First-principles data

formula & symmetry & expt. & theory & remark & top optical phonon [cm-1] \\
\hline
Ca2VO4Cl & Pbcm, No. 57 & - & r2SCAN meta-GGA & without LO-TO splitting & 916 \\
FeSb2Se4 & C2/m, No. 12 & - & r2SCAN+rVV10 & without LO-TO splitting & 236 \\
Cu2ZnSnS4 & P-42c, No. 112 & Cu2ZnSnS4 (I-4): highest zone-centre phonon 352 cm⁻¹ (single crystal, polarised Raman scattering) & r2SCAN meta-GGA & without LO-TO splitting & 357 \\
NiFe5O8 & C2/m & - & r2SCAN+U & has imaginary modes; without LO-TO splitting & 691 \\
CuNbO3 & P21/c & - & r2SCAN meta-GGA & without LO-TO splitting & 806 \\
AgGaSnTe4 & I-4 & - & r2SCAN+rVV10 & without LO-TO splitting & 205 \\
SrAu2GeS4 & I222 & - & r2SCAN+rVV10 & without LO-TO splitting & 376 \\
Sr3GaP3 & Cmce & - & r2SCAN+rVV10 & without LO-TO splitting & 331 \\
Sr3AlSb3 & Cmce, No. 64 & - & r2SCAN+rVV10 & without LO-TO splitting & 307 \\
BaGeN2 & Cmce, No. 64 & - & r2SCAN meta-GGA & without LO-TO splitting & 882 \\
NdScGe & I4/mmm, No. 139 & - & r2SCAN meta-GGA & without LO-TO splitting & 250 \\
Ag2BeSnSe4 & I-4 & - & r2SCAN+rVV10 & without LO-TO splitting & 469 \\
olivine MgFeSiO4 & - & - & r2SCAN+U & without LO-TO splitting & 982 \\
BaCuScS3 & Cmcm, No. 63 & - & r2SCAN meta-GGA & without LO-TO splitting & 316 \\
Bi4MgO8 & P-1, No. 2 & - & r2SCAN meta-GGA & without LO-TO splitting & 557 \\
Y3Ga5SnO14 & P321, No. 150 & - & r2SCAN meta-GGA & has imaginary modes; without LO-TO splitting & 755 \\
FeO & C2/m, No. 12 & FeO (rock salt, Fm-3m): highest zone-centre phonon 320 cm⁻¹ (inelastic neutron scattering) & PBEsol+U & without LO-TO splitting & 390 \\
Ca2Ga2SiO6(OH)2 & I-42m, No. 121 & - & r2SCAN meta-GGA & without LO-TO splitting & 3826 \\
CsRbPtTe2 & Imm2, No. 44 & - & r2SCAN+rVV10 & has imaginary modes; without LO-TO splitting & 180 \\
Zr3O & R-3c, No. 167 & - & r2SCAN meta-GGA & without LO-TO splitting & 438 \\
MnZrTe3 & P2_1/m, No. 11 & - & r2SCAN+rVV10 & without LO-TO splitting & 200 \\
PdSi4P4 & P1, No. 1 & - & r2SCAN meta-GGA & without LO-TO splitting & 501 \\
Zr6RuTe2 & P-62m, No. 189 & - & r2SCAN meta-GGA & has imaginary modes; without LO-TO splitting & 222 \\
BiHfSnO6 & P4_2nm, No. 102 & - & r2SCAN meta-GGA & has imaginary modes; without LO-TO splitting & 732 \\